LDA run on SrFeCO2 in P4/mmm, #123, spin polarization neglected finished: calculated bandgap = 0.00 eV
RPBE run on cubic BaZrO3 in Pm-3m, -2% uniaxial strain along [111] finished: calculated bandgap = 2.99 eV; vs observed: unstrained BaZrO3 (Pm-3m): band gap 5.1 eV (powder, UV-vis diffuse reflectance)
HSE06+D3(BJ) run on GeSi6C7 in R3m, #160, +1% [11-20] uniaxial strain, lateral dimensions fixed finished: calculated bandgap = 2.52 eV
LDA run on GeS2 (germanium disulfide) in Ibam, #72 finished: calculated bandgap = 1.17 eV; vs observed: GeS2 (phase not stated): band gap 3.4 eV
HSE run on SnSi5 in P3m1, #156 finished: calculated bandgap = 0.75 eV
PBEsol0 run on Al2AsSb in R3m, #160, +1.5% isotropic strain within the (0001) plane finished: calculated bandgap = 1.71 eV
HSE run on Cs2SiF6 in Fm-3m finished: calculated bandgap = 9.43 eV
PBE0@PBE run on SnGe2N4 in P21/m, #11, -0.5% isotropic strain within the (100) plane finished: calculated bandgap = 3.28 eV
GW (G0W0@PBE) run on rocksalt lead selenide, under 4 GPa pressure finished: calculated bandgap = 0.49 eV; vs observed: PbSe (Fm-3m) at ambient pressure: band gap 0.27 eV (powder, diffuse reflectance)
HSEsol run on InGaN2 in P3m1, #156 finished: calculated bandgap = 1.36 eV; vs observed: In0.5Ga0.5N (alloy, wurtzite, P63mc): band gap 1.75 eV (film, 295 K, optical absorption)
GGA-PBEsol run on MgCdTe2 in R3m, #160, -0.75% isotropic strain within the (0001) plane finished: calculated bandgap = 1.29 eV
r2SCAN+rVV10 run on Sn2S3Se in Cm, #8, Cm ordering, 33% unlike pairs finished: calculated bandgap = 0.98 eV
LDA run on In4Se3S in P3m1 finished: calculated bandgap = 0.23 eV
MS2 run on Cs3ScBr6 in Fm-3m finished: calculated bandgap = 3.92 eV
HSE run on SnSi6C7 in R3m finished: calculated bandgap = 1.61 eV
GGA-PBE run on HfTi2Cr2N5 in R3m, #160 finished: calculated bandgap = 0.00 eV
r²SCAN run on Cs2ClBr in P4/mmm, #123, +3.6% isotropic strain within the (001) plane finished: calculated bandgap = 5.16 eV
HSE06@PBE run on In3GaAl2N6 in P3m1, #156, P3m1 ordering, 0% unlike pairs finished: calculated bandgap = 1.42 eV
GW (G0W0@LDA) run on cubic ZrO2 in Fm-3m finished: calculated bandgap = 4.98 eV; vs observed: band gap 5.8 eV (cubic fluorite, indirect)
LDA run on ZrNBr (zirconium nitride bromide) in Pmmn, #59, cell parameters taken from ZrNI finished: calculated bandgap = 1.65 eV
HSE06@PBE run on YLuSi2O7 in C2/m, #12, -1% isotropic strain within the (100) plane finished: calculated bandgap = 6.73 eV
HSE run on beta-molybdenum disilicide in P6222, #180 finished: calculated bandgap = 0.55 eV
GGA-PBE run on MnP-type iron arsenide, +3% isotropic strain within the (001) plane finished: calculated bandgap = 0.00 eV; vs observed: unstrained FeAs (Pnma): band gap 0 eV (metallic, no gap)
PBE0@PBE run on Al7As3PSb3 in P1, #1 finished: calculated bandgap = 2.51 eV